First-principles data

Compound & Symmetry & Case & Theory & Atomic volume [Å³/atom] & measured \\
\hline
Ga$_5$Ru$_6$P & Immm & - & HSE06 & 13.1 & - \\
2H-copper(I) aluminate & P6$_3$/mmc & ε$_{biax}$ = +0.5% in the (10$\bar{1}$0) plane & AM05 & 10.0 & unstrained CuAlO2 (P63/mmc): volume 9.99 Å³/atom (diffraction) \\
Pb$_2$NiSr & Cmcm & pressure: 3 GPa & PET-OMAD-S (machine-learned potential) & 24.8 & - \\
AuNa$_5$Cl$_4$ & C2/m & - & HSE06 & 23.7 & - \\
rhombohedral Sb & R-3m & - & PET-OMAD-S+D3(BJ) (machine-learned potential) & 28.0 & volume 29.99 Å³/atom (78 K, diffraction) \\
trizinc dinitride & R$\bar{3}$c & - & PET-OMat-S (machine-learned potential) & 11.7 & - \\
Ru$_3$Mo$_2$ & P3m1 & uniaxial strain ∥ [0001]: -0.75% & r2SCAN & 14.4 & - \\
NiSrGe$_2$ & Cmcm & ε$_{biax}$ = -1.2% in the (010) plane & PBEsol & 19.0 & - \\
Au$_5$Mo & P$\bar{6}$2m & ε$_{biax}$ = -1% in the (0001) plane & MACE-MPA-0 (machine-learned potential) & 17.4 & - \\
AlCo$_6$Rh & P$\bar{6}$m2 & - & r2SCAN & 11.5 & - \\
γ-molybdenum monocarbide & - & - & LDA & 10.0 & - \\
C$_6$H$_{28}$N$_6$S$_6$Ge$_2$ & P$\bar{1}$ & - & MACE-MPA-0 (machine-learned potential) & 11.5 & - \\